Simulation summary

| Compound | Space group | System | Theory | Remark | Result | measured |
|---|---|---|---|---|---|---|
| AlB2-type zirconium diboride | P6/mmm, #191 | - | DFT-PBEsol | - | density of states within about 0.4 eV of the Fermi level 0.103 states/eV per atom; Drude plasma energy (mean over directions) 4.465 eV; Drude plasma energy (in the basal plane) 4.539 eV; Drude plasma energy (along c) 4.314 eV; resistivity times mean free path, ρλ (mean over directions) 22.69 10⁻¹⁶ Ω m²; resistivity times mean free path, ρλ (in the basal plane) 21.95 10⁻¹⁶ Ω m² | - |
| B2 AlRu | - | - | DFT (r2SCAN) | - | density of states within about 0.4 eV of the Fermi level 0.735 states/eV per atom; shear modulus (Hill average) 117.9 GPa; Young's modulus (Hill average) 300.7 GPa; elastic constant C11 350.8 GPa; elastic constant C12 159.2 GPa; elastic constant C44 135.5 GPa | shear modulus = 106 GPa (polycrystal, experimental column of Table 8), Young's modulus = 267 GPa |
| Nb2PdS4SeTe | Cm, #8 | - | rVV10 | - | density of states within about 0.4 eV of the Fermi level 0.204 states/eV per atom; shear modulus (Hill average) 18.99 GPa; Young's modulus (Hill average) 49.18 GPa; highest zone-centre vibration of the computed cell 353.4 cm⁻¹; energy of mixing from PdNb2S4Se2 and PdNb2S4Te2 in the C2/m structure 1.030 meV/atom; Poisson's ratio (Hill average) 0.295 | - |
| monteponite (cadmium oxide) | - | - | DFT (LDA) | - | density of states within about 0.4 eV of the Fermi level 0.289 states/eV per atom; highest zone-centre vibration of the computed cell 385.3 cm⁻¹ | - |
| Ti2Co3NiAl6 | I4mm | at 6 GPa | OFR2 | - | density of states within about 0.4 eV of the Fermi level 0.585 states/eV per atom | - |
| LaMnP2Ru | I-4m2, #119 | - | DFT-PBEsol | - | density of states within about 0.4 eV of the Fermi level 0.649 states/eV per atom | - |
| germanium diphosphide (GeP2) | Pa-3, #205 | at 16 GPa | DFT (LDA) | - | density of states within about 0.4 eV of the Fermi level 0.196 states/eV per atom | - |
| Ta5Mo | P2/m | - | optB88-vdW | - | density of states within about 0.4 eV of the Fermi level 1.128 states/eV per atom | - |
| Co6HfSc4Ta | I4/mmm, #139 | - | DFT (r2SCAN) | - | density of states within about 0.4 eV of the Fermi level 0.389 states/eV per atom; spin polarisation near the Fermi level 53.89 %; largest spin moment on one atom 1.217 μB | - |
| γ''-NbNi3 | I4/mmm | - | WC | - | density of states within about 0.4 eV of the Fermi level 0.531 states/eV per atom | - |
| FeIr4 | I4/m | - | DFT-PBEsol | not the ground state | density of states within about 0.4 eV of the Fermi level 1.028 states/eV per atom; spin polarisation near the Fermi level 2.76 %; shear modulus (Hill average) 194.8 GPa; Young's modulus (Hill average) 486.1 GPa; elastic constant C11 561.2 GPa; elastic constant C12 200.1 GPa | - |
| As4Ba2Co3Ir | C222, #21 | - | DFT (r2SCAN) | - | density of states within about 0.4 eV of the Fermi level 0.575 states/eV per atom; spin polarisation near the Fermi level 18.29 %; highest zone-centre vibration of the computed cell 285.3 cm⁻¹; largest spin moment on one atom 0.872 μB | - |
| Mo3W3Pt2 | C2 | - | DFT-PBEsol | - | density of states within about 0.4 eV of the Fermi level 0.792 states/eV per atom; shear modulus (Hill average) 111.7 GPa; Young's modulus (Hill average) 297.6 GPa; highest zone-centre vibration of the computed cell 237.6 cm⁻¹; energy of mixing from Mo3Pt and W3Pt in the P2/m structure -2.108 meV/atom; Poisson's ratio (Hill average) 0.332 | - |
| CdLaSi | Cmcm, #63 | - | r2SCAN+rVV10 | - | density of states within about 0.4 eV of the Fermi level 0.595 states/eV per atom | - |
| C2N4Ti3V3 | P3m1, #156 | - | DFT-PBEsol | - | density of states within about 0.4 eV of the Fermi level 0.468 states/eV per atom; shear modulus (Hill average) 206.2 GPa; Young's modulus (Hill average) 506.6 GPa; elastic constant C11 584.5 GPa; elastic constant C12 169.9 GPa; elastic constant C13 180.9 GPa | - |
| LaSbSiSn | Pmmm, #47 | - | TM | doubtful | density of states within about 0.4 eV of the Fermi level 0.571 states/eV per atom | - |
| HfHgPt | P21/m, #11 | - | DFT (r2SCAN) | - | density of states within about 0.4 eV of the Fermi level 0.418 states/eV per atom; highest zone-centre vibration of the computed cell 151.5 cm⁻¹ | - |
| In4TiZn2Zr5 | I4/mmm, #139 | - | DFT (r2SCAN) | - | density of states within about 0.4 eV of the Fermi level 0.717 states/eV per atom; highest zone-centre vibration of the computed cell 234.5 cm⁻¹; energy of mixing from Zr3ZnIn2 and Ti3ZnIn2 in the P4/mmm structure 7.529 meV/atom | - |
| Ca3InPd4 | Im-3m | - | mBEEF | - | density of states within about 0.4 eV of the Fermi level 0.360 states/eV per atom; energy of mixing from CaPd and InPd in the Pm-3m structure -18.77 meV/atom | - |
| Mo2ReS5Te | Cm | - | rev-vdW-DF2 | - | density of states within about 0.4 eV of the Fermi level 0.345 states/eV per atom | - |
| VMo2TaS8 | Pmm2 | +1.5% shear strain between [010] and [100] | HSE06+D3(BJ) | - | density of states within about 0.4 eV of the Fermi level 0.310 states/eV per atom; energy relative to the unstrained cell 0.238 meV/atom; shear stress 0.297 GPa | - |
| Hf3Sn2TiZr2 | Fmmm, #69 | - | hybrid DFT (HSE06) | - | density of states within about 0.4 eV of the Fermi level 0.793 states/eV per atom; highest zone-centre vibration of the computed cell 193.4 cm⁻¹; energy of mixing from Zr5TiSn2 and Hf5TiSn2 in the I4/mmm structure 0.084 meV/atom | - |
| Ge2HfLa2Zr | C2/m, #12 | - | hybrid DFT (HSE06) | - | density of states within about 0.4 eV of the Fermi level 1.003 states/eV per atom; energy of mixing from LaZrGe and LaHfGe in the I4/mmm structure -0.706 meV/atom | - |
| BaCaMg2Au4Sn2 | C222 | - | WC | - | density of states within about 0.4 eV of the Fermi level 0.491 states/eV per atom | - |
| titanium aluminide (TiAl) | Pnma, #62 | - | DFT-PBEsol | - | density of states within about 0.4 eV of the Fermi level 0.710 states/eV per atom | - |
| η-manganese(II) nitride | - | under uniaxial strain of -1.6% in the [001] direction | r2SCAN+rVV10 | - | density of states within about 0.4 eV of the Fermi level 0.318 states/eV per atom; largest spin moment on one atom 3.473 μB | unstrained Mn3N2 (I4/mmm): ordered moment = 3.4 μB (for Mn, 11 K, neutron powder diffraction) |
| HfW4VN6 | P3m1 | on the lattice of HfTi4VN6 | DFT-PBEsol | - | density of states within about 0.4 eV of the Fermi level 0.520 states/eV per atom | - |
| CGe3PbSi2Sn | Cm, #8 | - | LAK | - | density of states within about 0.4 eV of the Fermi level 0.082 states/eV per atom | - |
| manganese (Mn) | Fm-3m, #225 | - | TM | - | density of states within about 0.4 eV of the Fermi level 1.453 states/eV per atom | - |
| Mo2Si | I4/mcm, #140 | - | SCAN | - | density of states within about 0.4 eV of the Fermi level 0.696 states/eV per atom | - |
| Pt6SnPb5 | R32 | -1.5% biaxial strain in the (0001) plane | AM05 | - | density of states within about 0.4 eV of the Fermi level 0.455 states/eV per atom | - |
| AgHf2Pd3 | P4mm, #99 | - | hybrid DFT (HSE06) | - | density of states within about 0.4 eV of the Fermi level 0.312 states/eV per atom | - |